crystal, space group, system, functional, remark, ionization energy [eV], measured
BiInSe2Te, R3m, "sheet, 1 layer", PBEsol, doubtful, 5.71, -
ZnWO4, P2/c, "(001) surface, 12.3 Å film", WC, -, 7.72, -
HgZn2Te3, P3m1, "(11-20) surface, 4.4 Å film", LDA, -, 5.40, -
Li₂TaNbO₆, Amm2, "(010) slab, 13.3 Å film", HSE06@PBE, -, 8.84, -
ZrO₂, P4₂/nmc, "(100) slab, 3.6 Å film", RPBE, -, 5.76, -
K2Te, Fm-3m, "(111) surface, 19.0 Å film", HSE06@PBE, -, 4.04, -
CsCl-type CsI, -, "(110) slab, 6.6 Å film", HSE06@PBE, -, 5.68, CsI (Pm-3m): ionisation energy = 6.4 eV (photoemission threshold)
4H-SiC, -, "(101̄0) slab, 10.7 Å film, hydrogen-capped", PBE0@PBE, -, 5.97, -
GeCr₂SiSe₆, -, "In-on-Si substitution in a sheet, 1 in 4", LDA, doubtful, 5.66, -
WMoSTe₃, C2/m, "2D slab, 1 layer", rVV10, doubtful, 4.80, -
α-quartz SiO₂, -, "(0001) slab, 7.3 Å film", HSE06@PBE, -, 9.88, SiO2 (amorphous): ionisation energy = 9.4 eV
GaAlPSb, P3m1, "(112̄0) slab, 6.2 Å film", revPBE, -, 4.99, -
InBr, -, 2D slab, HSE06@PBE, -, 5.41, -
YScO₃, P2₁/m, "(010) slab, 5.6 Å film", HSE06, -, 5.36, -
HfO₂, -, "thin (100)-oriented layer, about 9 Å thick, with Sn for the outermost Hf", LDA, -, 5.90, -
SnGeO₄, Cmmm, "(100) slab, 6.5 Å film", PBEsol, -, 8.18, -
orthorhombic GeS, Pnma, "2D slab, 1 layer", PBE0@PBE, -, 5.66, "GeS (orthorhombic layered, Pnma): ionisation energy = 5.74 eV (XPS)"
CdZnSe₂, Pmc2₁, "(010) slab, 21.6 Å film", LDA, -, 5.60, -
BaSeS₃, P2₁/m, "(100) slab, 10.9 Å film", PBEsol, -, 4.83, -
WS2, -, sheet, PBE, -, 5.57, -
GeBi2Te4, R-3m, "sheet, 1 layer", rev-vdW-DF2, -, 5.37, -
ZnSe, -, "thin (110)-oriented layer, about 12 Å thick, with S for the outermost Se", HSE06@PBE, -, 6.41, -
Sn₃SSe₅, -, "neutral Se vacancy defect (site 1 of 5) in a sheet, 27-atom cell", HSEsol, doubtful, 5.85, -
Al2GaPAs2, Imm2, "(100) surface, 9.9 Å film", PBE, -, 5.27, -
beta-Si₃N₄, -, "(0001) slab, 7.3 Å film", vdW-DF-cx, -, 5.76, -
chalcopyrite CuInS₂, I4̄2d, "(110) slab, 9.9 Å film", HSE06, -, 5.86, CuInS2 (I-42d): ionisation energy = 5.05 eV
AgAuTe, Cmcm, "(100) slab, 8.8 Å film", PBEsol+D3(BJ), -, 4.79, -
chalcopyrite-type ZnSiP₂, -, "(110) slab, 5.7 Å film", PBE, -, 5.49, -
theta-Al₂O₃, C2/m, "(100) slab, 17.4 Å film", PBEsol, -, 6.89, -
ZnSiN₂, P3m1, "(112̄0) slab, 13.8 Å film", PBE, -, 4.95, -
InAlO₃, R3m, "(112̄0) slab, 9.7 Å film", HSE06@PBE, -, 6.95, -
LaLuS₃, P2₁/m, "(100) slab, 13.7 Å film", PBE+D3(BJ), -, 5.51, -